First-principles data

Fe2Pd5 in C2/c by EV93 => magnetic moment 1.13 Bohr magnetons per atom
Fe-Pt-Cu-Ag compound Fe₂Pt₆CuAg in No. 8 by DFT-LDA => magnetic moment 0.76 Bohr magnetons per atom
WCo4 in I4/m by r²SCAN => magnetic moment 1.07 Bohr magnetons per atom
hafnium molybdenum titanium oxide HfMo₂TiO₈ in No. 10 by GGA-PBEsol => magnetic moment 0.33 Bohr magnetons per atom
L21 AlCo₂Nb, at 2 GPa by r²SCAN => magnetic moment 0.50 Bohr magnetons per atom [lab value: AlCo2Nb (L2_1, Fm-3m) at ambient pressure: saturation moment per atom = 0.338 μB]
tantalum tungsten vanadium selenide Ta₂WVSe₈ in No. 156 by HSE (remark: doubtful) => magnetic moment 0.09 Bohr magnetons per atom
L12-ordered Pt₃Co, -1% uniaxial strain along [001] by LDA+SOC => magnetic moment 0.63 Bohr magnetons per atom [lab value: unstrained Co0.25Pt0.75 (Pm-3m): saturation moment per atom = 0.61 μB]
TaTiCo6 in Pmm2, +1% biaxial strain in the (001) plane by r²SCAN (remark: doubtful) => magnetic moment 0.89 Bohr magnetons per atom
Heusler MnCo2Si in Fm-3m, +2.4% biaxial strain in the (001) plane, other dimensions held by PBEsol+SOC => magnetic moment 1.25 Bohr magnetons per atom [lab value: unstrained MnCo2Si (L2_1 Heusler, Fm-3m): saturation moment per atom = 1.23 μB]
cobalt copper phosphide CoCuP in No. 216, on the lattice of CoCuAs by optPBE-vdW => magnetic moment 0.21 Bohr magnetons per atom
Fe-Ir-Zn compound Fe₂IrZn in No. 65, spins parallel by LDA (VWN) => magnetic moment 1.17 Bohr magnetons per atom
Mn3Si2Te6 in P-31c by r²SCAN (remark: not the ground state) => magnetic moment 1.33 Bohr magnetons per atom
MnTiVO4 in Cm by r²SCAN => magnetic moment 0.37 Bohr magnetons per atom
C₁₀H₂₄N₂NiO₆ in No. 5, at 4 GPa by vdW-DF-cx => magnetic moment 0.05 Bohr magnetons per atom
V-Au compound VAu₃ in No. 221 by vdW-DF-C09 => magnetic moment 0.85 Bohr magnetons per atom
RuCl2F6 in R-3 by r²SCAN => magnetic moment 0.22 Bohr magnetons per atom
C₄H₁₂Br₄CuN₂ in No. 15, at 9 GPa by r2SCAN+D4 => magnetic moment 0.04 Bohr magnetons per atom
FeBaSeO₆ in No. 5, spins up-up-down-down by PBE0 => magnetic moment 0.00 Bohr magnetons per atom
ZnIrF6 in R-3 by BEEF-vdW => magnetic moment 0.12 Bohr magnetons per atom
TaMnIr2 in Pmmm, at 6 GPa by r²SCAN (remark: not the ground state) => magnetic moment 0.10 Bohr magnetons per atom
C15 TaCo2 in Fd-3m by r2SCAN+rVV10 => magnetic moment 1.03 Bohr magnetons per atom
vanadium platinum telluride VPtTe₄ in No. 10 by HSE06+D3(BJ) => magnetic moment 0.31 Bohr magnetons per atom
Fe-Pt compound FePt₃ in No. 123 by GGA-PBEsol (remark: not the ground state) => magnetic moment 0.87 Bohr magnetons per atom [lab value: Fe0.25Pt0.75 (alloy, Fm-3m): saturation moment per atom = 0.94 μB (4.2 K, magnetization)]
Ca3HfCrO7 in I4mm by r²SCAN => magnetic moment 0.17 Bohr magnetons per atom